Simulation summary

According to EAM (force field), Ti3Cu2Al2 [I4mm, no. 107] ((001) biaxial strain, ε = -4.5%) (remark: doubtful: it relaxed to a cell whose proportions differ from the given one's by over 8%) has a strain energy of 18.70 meV/atom and an average in-plane stress (σ_xx + σ_yy)/2 (tensile > 0) of -4.891 GPa.

According to HSE03, a two-dimensional (2D) nanosheet of SnAsSe3 has an ionization energy of 5.38 eV.

At the rSCAN level, PtRu3 [R-3m, no. 166] (uniaxial strain ∥ [1-100]: -4.5%) shows a computed band gap of 0.00 eV.

At the GGA-PBEsol level, TiSi2NbC4 [P3m1, no. 156] ((0001) biaxial strain, ε = -2.4%) shows a computed band gap of 0.00 eV.

At the PET-OMat-S (machine-learned potential) level, PdCu2AuSn2 [I4mm, no. 107] shows an E_f of -0.18 eV per atom.

According to GGA-PBE, cubic PbTiO3 [Pm-3m, no. 221] has a volume per atom of 12.6 Å3/atom. When PbTiO3 (P4mm) is measured, the volume is 12.67 Å³/atom (158 K, diffraction).

At the GGA-PBE level, NbV3O8 [Cmmm, no. 65] (remark: doubtful: it includes the strain energy of another functional's geometry) shows an E_f of -2.39 eV per atom.

At the MACE-MPA-0 (machine-learned potential) level, CdZn2OTe2 [Cm] shows a wavenumber of the lowest-lying optical phonon at the Brillouin zone centre (negative if imaginary) of -41.41 1/cm.

At the PBE+U level, PrCrNbO6 [C2, no. 5] shows an E_f of -2.97 eV per atom.

At the HSE06@PBE level, Ba3HfSn2O9 [P4/mmm] shows a computed E_g^dir of 3.449 eV.

At the PET-OMAD-S (machine-learned potential) level, Ir6GeSi2 [P-6, no. 174] (remark: without LO-TO splitting) shows a highest phonon wavenumber at q = 0 (without LO–TO splitting) of 414 1/cm.

According to GGA-PBEsol, Ag2PdPbO4 [I-4m2] has a volume per atom of 13.4 Å3/atom.

At the GFN1-xTB (tight binding) level, ZrCo6Si6 [P6/mmm, no. 191] shows a Hill-averaged shear modulus G_H of 67.35 GPa, a Hill Young's modulus E_H of 179.1 GPa, a c11 of 212.9 GPa, a c12 of 134.1 GPa, a c13 of 116.6 GPa and a c33 of 499.1 GPa.

According to GGA-PBE, SrPtZn [Ima2, no. 46] ((001) biaxial strain, ε = +0.8%) has a longest Zn–X distance (X = first-shell neighbor) of 2.813 Å and a lattice strain perpendicular to the (001) planes of -0.679 %.

According to r²SCAN, Nb2W2As3P5 [Cm] (+1% uniaxial strain along [010]) has a longest W–X distance (X = first-shell neighbor) of 2.956 Å and a mean ε_trans of -0.213 %.

At the SevenNet-0 (machine-learned potential) level, NaScF4 [R-3m] shows an E_f of -3.51 eV per atom.